Simulation summary

Be7Mg5La6P6N24 (P1)
functional: an estimate of Ce³⁺'s light (r²SCAN+U ΔSCF and a learned potential's force constants)
estimated Stokes shift of the Ce³⁺ emission: 0.31 eV
estimated spectral width of each of the two luminescence bands of trivalent cerium at room temperature: 240 meV

HfTi2N3 (hafnium titanium nitride) (P63/mmc), (10-10) slab
functional: DFT (r2SCAN)
electron work function: 3.39 eV